Calculated properties

Y4P3Sb [Cmmm] by PET-OMat-S (machine-learned potential) → cell volume per atom 24 Å³/atom
Zn3Al [C2/m], +2% biaxial strain in the (010) plane, other dimensions held by HSE06 (remark: doubtful) → E_strained − E_unstrained 6.193 meV atom⁻¹
Nb₃CuAu₂Zn₆ [#65] by LDA → D(E) averaged from about 0.4 eV below to about 0.4 eV above E_F 0.412 states/eV per atom
Zn₂PAt [#122] by TASK → directionally averaged hole effective mass (harmonic mean) 0.328 m_e
Cs4GaI5 [I4] by HSE06 (remark: doubtful) → directionally averaged hole effective mass (harmonic mean) 3.035 m_e
Rb₂PbCd₂Te₄ [#12], in the unit cell of Rb₂PbCd₂Se₄ by HSE06 → calculated minimum vertical band gap 1.795 eV
Ir₄P₄Te₃S [#146], (0001)-plane biaxial strain: +1.5% by MACE-MPA-0 (machine-learned potential) → E_strained − E_unstrained 7.064 meV atom⁻¹, avg. in-plane stress (+ = tension) 4.020 GPa
CsRbHOCl [#1] by GW (G0W0@HSE06) → calculated minimum vertical band gap 6.116 eV
In2Al2N3P [P3m1] by PBEsol → wavenumber of the lowest-lying optical phonon at the Brillouin zone centre (negative if imaginary) 34.00 cm⁻¹
HgGa₄P₄Se [#160], (0001)-plane biaxial strain: -0.75% by HSE06 (remark: without LO-TO splitting) → ω_max(Γ) 384 cm⁻¹
Ni₂SnSb [#166] by MACE-MPA-0 (machine-learned potential) → E_form 0.0 eV atom⁻¹
V2MoTe6 [C2/m] by BEEF-vdW → cell volume per atom 27 Å³/atom
HfIr₅Al₄ [#123] by SevenNet-0 (machine-learned potential) → cell volume per atom 14 Å³/atom
MgCdZn₃S₅ [#160], -2% axial strain in the [11̄00] direction by r2SCAN (remark: without LO-TO splitting) → ω_max(Γ) 398 cm⁻¹
Pb₃Sn₃S₄Se₂ [#156], uniaxial ε_[0001] = +2%, ε_⊥ = 0 by r2SCAN → wavenumber of the lowest-lying optical phonon at the Brillouin zone centre (negative if imaginary) 20.88 cm⁻¹
Hf₂Pt₂ZnHg [#12] by SevenNet-l3i5 (machine-learned potential) (remark: without LO-TO splitting) → ω_max(Γ) 205 cm⁻¹
Nb₃B₂ [#127] by PBEsol+DMFT → long-time d-shell moment in the paramagnet (maximum over sites) 0.070 μB, max. instantaneous d moment 1.692 μB, quasi-particle mass in units of the bare band mass 1.067
Na2PdO2 [Cmc21] by HLE17 (remark: doubtful) → directionally averaged hole effective mass (harmonic mean) 3.093 m_e
TiRhBi [F-43m] by PBEsol → wavenumber of the lowest-lying optical phonon at the Brillouin zone centre (negative if imaginary) 180.3 cm⁻¹, average ε_∞ 21.80, isotropic average of the lattice thermal conductivity tensor at 300 K 13.37 W m-1 K-1, directionally averaged lattice thermal conductivity at 300 K without isotope scattering 13.50 W m-1 K-1, polarization-averaged long-wavelength refractive index 4.669, birefringence (n_e − n_o) 0.000
Ba4PI2Br3 [Cm] by r2SCAN → electron band mass 0.56 m_e
cubic spinel CdIn₂O₄, (110)-plane biaxial strain: -1% by vdW-DF-cx → cell volume per atom 14 Å³/atom; vs measured: unstrained CdIn2O4 (Fd-3m): volume 13.75 Å³/atom (diffraction)
Sc₂O₂S [#164] by TM → directionally averaged hole effective mass (harmonic mean) 0.755 m_e
La5YSc2O12 [P1] by PBEsol → polycrystalline transverse sound velocity 2.896 km/s, θ_D from the mean sound velocity 386.4 K
KLiSe [P-6m2] by PBEsol → electron band mass 0.28 m_e
AgPtCu [P4/nmm] by r2SCAN → mass per unit volume 13.90 g/cm³, mean nearest-neighbour distance 2.633 Å, unit-cell edge length a 2.850 Å, length of lattice vector c 10.78 Å, ⟨d⟩ from the Ag site to its 12 NNs 2.867 Å
Sc₂SbTe [#160] by PBEsol → Drude plasma frequency for light polarized along c 2.022 eV, ⟨ρλ⟩ (orientational average) 19.80 10⁻¹⁶ Ω m², basal-plane resistivity scaling figure of merit (ρ_0λ) 15.86 10⁻¹⁶ Ω m², c-axis resistivity–mean free path product 39.30 10⁻¹⁶ Ω m², structural energy difference relative to the R3̄m form 40.70 meV atom⁻¹, ν (Hill average) 0.270
PdC₂ [#205] by SevenNet-l3i5 (machine-learned potential) → G_VRH 37.13 GPa, Young's modulus (Voigt–Reuss–Hill average) 104.1 GPa, elastic constant C11 295.3 GPa, elastic constant C12 118.5 GPa, elastic constant C44 18.90 GPa, ν (Hill average) 0.402
Ca2Pd3Au [R-3m] by AM05 → E_form -0.7 eV atom⁻¹
Cd₃N₂ [#164], in the unit cell of Ca₃N₂ by HSE06 (remark: without LO-TO splitting) → ω_max(Γ) 269 cm⁻¹
IBr [#63] by rVV10 (remark: doubtful: it relaxed to a cell whose proportions differ from the given one's by over 8%) → calculated band gap 1.0 eV
Al5N2P2As [R3m] by vdW-DF3-opt1 → D(E) averaged from about 0.2 eV below to about 0.2 eV above E_F 0.062 states/eV per atom
B4 ZnO, +0.5% axial strain in the [11̄00] direction by r2SCAN → unit-cell edge length a 3.245 Å, length of lattice vector c 5.204 Å, mass per unit volume 5.714 g/cm³, mean nearest-neighbour distance 1.971 Å, shortest center-to-vertex distance in the Zn coordination polyhedron 1.971 Å, longest Zn–X distance (X = first-shell neighbor) 1.979 Å; vs measured: unstrained ZnO (P63mc): density 5.6 g/cm³ (pigment); unstrained ZnO (hexagonal, P63mc): a = 3.249, c = 5.205 Å